Simulation summary

[WC] Ba3GaO (space group Pm-3m): atomic volume = 31.0 Å^3/atom
[r²SCAN] Ga7As5Sb2 (space group I-4m2): calculated bandgap = 0.45 eV
[r²SCAN] HgMg4S5 (space group I-4m2) (remark: without LO-TO splitting): maximum zone-center phonon frequency (no LO-TO splitting) = 404 cm⁻¹
[HSE] Ga2Al4PNAs4 (space group Cm), +3% shear strain between [001] and [010]: calculated bandgap = 1.06 eV
[rVV10] AsSb3Se4Te2 (space group Pm): ΔHf = -0.14 eV per atom
[MACE-MPA-0 (machine-learned potential)] MgCd2ZnSe4 (space group R3m) (remark: without LO-TO splitting): maximum zone-center phonon frequency (no LO-TO splitting) = 293 cm⁻¹
[r²SCAN] Al4As2PSb (space group I-4): softest optical mode frequency at q = 0 (negative if unstable) = 101.4 cm⁻¹
[r²SCAN+SOC] Pd3Sn4 (space group C2/m) (remark: doubtful: it includes the strain energy of another functional's geometry): ΔHf = -0.42 eV per atom
[GGA-PBEsol] AgHg2ScSe3S (space group Cm) (remark: doubtful): mh* (harmonic average over directions) = 0.622 m0
[HISS] SrMoF6 (space group P312): atomic volume = 17.2 Å^3/atom
[r²SCAN] HgBe2SSe2 (space group P3m1): mh* (harmonic average over directions) = 0.385 m0
[PET-OMAD-S (machine-learned potential)] NbWMo4 (space group Cmm2): atomic volume = 15.7 Å^3/atom
[HSE] LaNiO3 (space group Imma): ΔHf = -2.23 eV per atom
[GGA-PBEsol] δ′-NbN (space group P63/mmc), -0.5% biaxial strain in the (11-20) plane: atomic volume = 10.4 Å^3/atom; vs experiment: unstrained NbN (P63/mmc): volume 10.55 Å³/atom (diffraction)
[GGA-PBEsol] ZrTiNbN3 (space group Imm2): density of states within about 0.2 eV of the Fermi energy = 0.391 states/eV per atom, isotropic shear modulus μ (Hill approximation) = 161.6 GPa, Young's modulus E in the Hill approximation = 409.5 GPa, orientationally averaged unscreened plasma frequency = 7.342 eV, orientationally averaged ρλ figure of merit = 7.021 10⁻¹⁶ Ω m², Poisson's ratio (Hill) = 0.267
[PET-OMat-S (machine-learned potential)] Lu10CuAu (space group I4/mmm): isotropic shear modulus μ (Hill approximation) = 25.81 GPa, Young's modulus E in the Hill approximation = 65.80 GPa, single-crystal elastic constant C11 = 78.22 GPa, single-crystal elastic constant C12 = 33.27 GPa, single-crystal elastic constant C13 = 37.83 GPa, single-crystal elastic constant C33 = 64.73 GPa
[r²SCAN+D3(BJ)] KB2AsO6 (space group R-3) (remark: doubtful): mh* (harmonic average over directions) = 2.933 m0
[WC] FeSi2 (space group Fm-3m), +2.4% biaxial strain in the (001) plane (remark: without LO-TO splitting): maximum zone-center phonon frequency (no LO-TO splitting) = 334 cm⁻¹
[r²SCAN+rVV10] La2Ru2Zn (space group Immm): atomic volume = 21.1 Å^3/atom
[MACE-MPA-0 (machine-learned potential)] ZnLaPt (space group P4/nmm): isotropic shear modulus μ (Hill approximation) = 18.41 GPa, Young's modulus E in the Hill approximation = 51.04 GPa, single-crystal elastic constant C11 = 96.70 GPa, single-crystal elastic constant C12 = 61.38 GPa, single-crystal elastic constant C13 = 66.67 GPa, single-crystal elastic constant C33 = 91.20 GPa
[v2-sregTM] RbK2Nb3O9 (space group P3m1) (remark: doubtful): mh* (harmonic average over directions) = 1.714 m0
[GGA-PBEsol] InGaAl2Sb3As (space group Cm): ΔHf = -0.16 eV per atom
[mBEEF] SrSbNO2 (space group Ima2): mh* (harmonic average over directions) = 1.265 m0
[DFT-LDA] AgZn2Ga (space group R3m): atomic volume = 15.1 Å^3/atom
[GGA-PBEsol] NbMo5 (space group Cmmm): polycrystalline longitudinal elastic wave velocity vl = 6.429 km/s, transverse sound velocity vt of the polycrystalline aggregate = 3.390 km/s, Debye temperature derived from elastic moduli = 451.2 K
[GGA-PBEsol] tetragonal SiS2 (space group I-42d): directionally averaged lattice thermal conductivity κL at 300 K = 10.48 W m-1 K-1, lattice thermal conductivity κ⊥ (normal to c) at 300 K = 9.466 W m-1 K-1, κL along the c axis at 300 K = 12.52 W m-1 K-1, direction-averaged lattice contribution to the thermal conductivity at 300 K with every element isotopically pure = 10.64 W m-1 K-1
[AM05] B6Si (space group R-3m): density of states within about 0.4 eV of the Fermi energy = 0.135 states/eV per atom
[LAK] LaNi4Si (space group Cmmm): density of states within about 0.2 eV of the Fermi energy = 0.585 states/eV per atom
[PET-MAD-S 1.6 (machine-learned potential)] TiZrSn2As2 (space group P4mm): ΔHf = -0.49 eV per atom
[GGA-PBEsol] Co2ZnSn (space group Fm-3m), biaxially strained by +0.8% in the (110) plane: atomic volume = 13.0 Å^3/atom
[HISS] TaNbC (space group Cm): calculated bandgap = 0.00 eV
[HSE] GaP (space group P63/mmc): density of states within about 0.2 eV of the Fermi energy = 0.253 states/eV per atom, mean magnitude of the group velocity on the Fermi surface = 8.788 10⁵ m/s